Simulation summary

monoclinic ordered In$_{0.4}$Ga$_{0.4}$Al$_{0.2}$P [C2], atomic ordering with C2 symmetry
functional: DFT (r2SCAN)
calculated VBM–CBM gap: 1.75 eV

orthorhombic MgCaSi [Pnma], under biaxial strain of -1.5% in the (001) plane
functional: WC
calculated VBM–CBM gap: 0.00 eV
expt.: unstrained MgCaSi (Pnma): band gap 0.26 eV (photoemission)

tetragonal PdK$_{2}$Cl$_{4}$ [P4/mmm]
functional: DFT (r2SCAN)
calculated VBM–CBM gap: 1.68 eV
expt.: optical gap 1.83 eV (single crystal, 8 K, optical absorption)

trigonal ordered In$_{0.5}$Al$_{0.5}$P [P3m1]
functional: DFT-PBE
calculated VBM–CBM gap: 1.48 eV
expt.: In0.5Al0.5P (alloy, F-43m): smallest direct gap 2.61 eV (film, 6e+17 carriers per cm³, p-type cladding layer in laser structure, photoreflectance)

h-BN-type MgO
functional: RPBE
calculated VBM–CBM gap: 3.16 eV
expt.: MgO (Fm-3m): band gap 7.6 eV

orthorhombic IrRuO$_{4}$ [Cmmm], under biaxial strain of -0.8% in the (010) plane
functional: DFT (LDA)
calculated VBM–CBM gap: 0.00 eV

NaCl-type BaTe
functional: PBEsol0
calculated VBM–CBM gap: 2.56 eV

hexagonal GaTlSeTe [P$\bar{6}$m2], under biaxial strain of +3% in the (0001) plane
functional: RPBE+D3
calculated VBM–CBM gap: 0.00 eV

orthorhombic GaLiAsCl [I2$_{1}$2$_{1}$2$_{1}$]
functional: DFT-PBE
calculated VBM–CBM gap: 1.20 eV

tetragonal Y$_{2}$O$_{2}$Se [I4/mmm]
functional: DFT (r2SCAN)
calculated VBM–CBM gap: 2.67 eV

Sb4STe5 [Pm], +3% uniaxial strain along [001]
functional: PBE0
calculated VBM–CBM gap: 1.10 eV

KAgIn2Se4 [I-4]
functional: DFT-PBE
calculated VBM–CBM gap: 0.55 eV